Calculated properties

r2SCAN+rVV10 predicts that orthorhombic ordered Zr0.125Ti0.875Si (space group Amm2) (remark: doubtful: it includes the strain energy of another functional's geometry) has a formation energy of -0.54 eV per atom.
MACE-MPA-0 (machine-learned potential) gives 4H-SiC (+2.4% uniaxial strain along [1-100], other dimensions held) a lowest optical phonon at the zone centre (negative if imaginary) of 186.7 cm⁻¹.
r2SCAN predicts that monoclinic ordered GeS0.25Se0.625Te0.125 (space group Pm) has a hole mass (harmonic mean over directions) of 0.408 m_e.
PET-MAD-S 1.6+D3(BJ) (machine-learned potential) gives M'-YTaO4 (space group P2/c) (+0.5% biaxial strain in the (100) plane) a volume of 12.2 Å³ per atom. In the lab, unstrained YTaO4 (P2/c) shows a volume of 12.21 Å³/atom (diffraction).